## ScLaInSn [F-43m]
HSE06 results
atomic volume: 26.8 A^3/atom

## C2N3Ta4V [P3m1, #156]
r²SCAN results
atomic volume: 10.6 A^3/atom

## O3PbSr [C2/m, #12]
r²SCAN+rVV10 results
atomic volume: 16.3 A^3/atom
expt.: O3PbSr (Pnma): volume 14.54 Å³/atom (diffraction)

## Ag4Si [Cmmm, #65]
r²SCAN+SOC results
atomic volume: 17.8 A^3/atom

## NbSn2Te2 [I4/mmm, #139]
HSE06+D3(BJ) results
atomic volume: 23.0 A^3/atom

## MoRu2Ti3 [P4/mmm, #123]
SG4 results
atomic volume: 14.6 A^3/atom

## HgZnSe2 [Cm], at 2 GPa
r²SCAN+SOC results
atomic volume: 24.9 A^3/atom

## Cd3Hg2S5 [R3m, #160], -3% uniaxial strain parallel to [0001]
PBEsol+D3 results
atomic volume: 24.3 A^3/atom

## 1T-SnSe2 [P-3m1]
rVV10 results
atomic volume: 27.0 A^3/atom
expt.: volume 25.74 Å³/atom (diffraction)

## S3Se5W4 [P3m1, #156]
rVV10 results
atomic volume: 20.3 A^3/atom

## Lu3O8Y [Cm, #8]
MACE-MPA-0 (machine-learned potential) results
atomic volume: 12.5 A^3/atom

## BePbSb2 [I-42d, #122], +2% (100) biaxial strain
AM05 results
atomic volume: 29.6 A^3/atom

## Sb3Sr [C2/m, #12]
GGA-PBEsol results
atomic volume: 32.2 A^3/atom

## HfTi2NbN4 [P3m1]
MACE-MPA-0 (machine-learned potential) results
atomic volume: 10.3 A^3/atom

## CdPbS2 [Pmn2_1, #31], P = 1 GPa
MACE-MPA-0 (machine-learned potential) results
atomic volume: 24.1 A^3/atom

## InAl7N5AsP2 [Pm]
HSEsol results
atomic volume: 14.2 A^3/atom

## LuNaO2 [R3m, #160]
r²SCAN results
atomic volume: 13.5 A^3/atom

## N2O3Sc4 [C2/m, #12]
r²SCAN results
atomic volume: 12.4 A^3/atom

## Ti2TaNbCu8 [C2/m]
PET-OMAD-S (machine-learned potential) results
atomic volume: 13.0 A^3/atom

## CaF4Pb [P4/mmm, #123]
r²SCAN+SOC results
atomic volume: 15.3 A^3/atom

## HfNbZn6 [P4/mmm, #123]
HSE06 results
atomic volume: 15.8 A^3/atom

## C2InSnY6 [Fm-3m, #225]
HSE06 results
atomic volume: 23.4 A^3/atom

## TiTa3N4 [P-6m2]
LDA results
atomic volume: 10.2 A^3/atom

## Cd5PbS6 [R3, #146]
SOGGA results
atomic volume: 25.8 A^3/atom

## CdS4TeZn4 [R3m, #160]
r²SCAN+rVV10 results
atomic volume: 22.1 A^3/atom

## MoIrPt8 [P4/m]
HSE06 results
atomic volume: 14.9 A^3/atom

## Rb2NaZnF6 [Fm-3m]
r²SCAN results
atomic volume: 14.9 A^3/atom

## GaMn [P2_13, #198]
HISS results
remark: doubtful
atomic volume: 17.3 A^3/atom

## Ag2La2O5 [C2/m, #12], -4.5% (100) biaxial strain
r²SCAN results
atomic volume: 14.5 A^3/atom

## CaS3 [P-42_1m, #113]
r²SCAN results
atomic volume: 20.5 A^3/atom

## AuC2SnTi4 [P-6m2, #187]
r²SCAN+SOC results
atomic volume: 14.3 A^3/atom

## Al5IrNi2Ru2 [P4mm, #99], -1.5% uniaxial strain parallel to [100]
PET-OMat-S (machine-learned potential) results
atomic volume: 12.9 A^3/atom